{"formula": "RuNbO4", "sg": "#14", "xc": "r2SCANh", "volume [Å³/atom]": 10.8}
{"formula": "YRh5", "sg": "#191", "measured": "volume 16.38 Å³/atom (diffraction)", "xc": "r2SCAN", "volume [Å³/atom]": 16.6}
{"formula": "Pd12AuSb3", "sg": "#123", "xc": "r2SCAN", "volume [Å³/atom]": 16.1}
{"formula": "Rb2CuTaTe2Se2", "sg": "C2/c", "xc": "r2SCAN+rVV10", "volume [Å³/atom]": 33.5}
{"formula": "Zn2GaPN4", "sg": "#6", "xc": "r2SCAN", "volume [Å³/atom]": 10.7}
{"formula": "Ni8Zn3Ga3Sn10", "sg": "#160", "xc": "r2SCAN", "volume [Å³/atom]": 17.8}
{"formula": "CrVO4", "sg": "Cmmm", "measured": "CrVO4 (Cmcm): volume 11.38 Å³/atom (diffraction)", "xc": "r2SCAN", "volume [Å³/atom]": 9.6}
{"formula": "La2GaAlO6", "sg": "#148", "xc": "HSEsol", "volume [Å³/atom]": 11.0}
{"formula": "RhVO4", "sg": "P21", "xc": "r2SCANh", "volume [Å³/atom]": 10.1}
{"formula": "PbCo7F16", "sg": "#5", "xc": "r2SCAN+U", "volume [Å³/atom]": 12.3}
{"formula": "ordered Sn0.125Ge0.875Te", "sg": "#160", "xc": "r2SCAN+rVV10", "volume [Å³/atom]": 27.9}
{"formula": "Y23CuAl8O48", "sg": "Pm", "xc": "r2SCAN", "volume [Å³/atom]": 13.0}